Computed values

| Compound | Symmetry | Case | Theory | Remark | Result | measured |
|---|---|---|---|---|---|---|
| Ta2W2Cu | I4/mmm | - | PET-OMat-S (machine-learned potential) | - | elastic constant C44 87.38 GPa; VRH Poisson's ratio 0.355; longitudinal wave speed cL in a polycrystal 4.428 km s⁻¹; isotropic aggregate VS 2.097 km s⁻¹; elastic-constant Debye temperature TD 277.6 K | - |
| Y₂SiGe | #38 | - | DFT (r2SCAN) | - | formation energy -1.0 eV per atom | - |
| Pb₃CdSSe₃ | #44 | +1% axial strain in the [100] direction | mTASK | - | directional harmonic mean hole mass ⟨1/mh*⟩⁻¹ 0.261 mₑ | - |
| Sr2Zn4GeSi3 | P-4m2 | +2% biaxial strain in the (001) plane | OFR2 | - | volume per atom 20 Å³/atom | - |
| HfZrI₄Cl₂ | #5 | +2% biaxial strain parallel to (001), zero out-of-plane strain | optB88-vdW | doubtful | mean density of states in a window of roughly ±0.2 eV centred on EF 0.516 states/eV per atom | - |
| C₂H₈Cl₂N₄O₂Zn | #2 | - | r²SCAN+D3(BJ) | - | directional harmonic mean hole mass ⟨1/mh*⟩⁻¹ 4.902 mₑ | - |
| CdPb₄S₄Se | #160 | +2.25% axial strain in the [112̄0] direction | DFT (r2SCAN) | - | mean transverse normal strain -0.738 % | - |
| WMoCo₂ | #123 | - | rMS-RPBEl | - | formation energy 0.1 eV per atom | - |
| CdSnSeTe | #186 | - | vdW-DF | - | calculated smallest valence-to-conduction band gap at the same k-point 0.598 eV | - |
| SbCl5 | P63/mmc | at 0.5 GPa | HSE06+D3 | - | volume per atom 31 Å³/atom | SbCl5 (P63/mmc) at ambient pressure: volume 31.50 Å³/atom (diffraction) |
| In₄Al₃P₅As₂ | #160 | - | hybrid DFT (HSE06) | - | lattice parameter a 4.079 Å; c 70.08 Å; density ρ 4.168 g cm⁻³; mean nearest-neighbour (NN) spacing 2.454 Å; minimum distance from As to its nearest neighbors 2.442 Å; longest As bond length in the first coordination shell 2.639 Å | - |
| Mg₆FeCoC₈ | #2 | - | DFT (r2SCAN) | - | mean density of states in a window of roughly ±0.4 eV centred on EF 0.172 states/eV per atom; DOS spin polarization near EF -6.22 %; maximum spin magnetic moment on a single atom 1.455 Bohr magnetons | - |